When Ta3VO10 (tantalum vanadium oxide) [Amm2] (+1.6% biaxial strain parallel to (001)) is calculated with r2SCAN+rVV10, the V/N is 16.4 A^3/atom.

When Cu2GeMn2Sb [Pmm2] is calculated with PBEsol, the V/N is 14.7 A^3/atom.

Measurements on AgAl (R-3m) find a volume of 17.18 Å³/atom (diffraction). When the Ag-Al compound AgAl [P-6m2] is calculated with r2SCAN, the V/N is 16.5 A^3/atom.

We ran PBEsol on Sn6O [P-31m] and found that its V/N is 23.5 A^3/atom.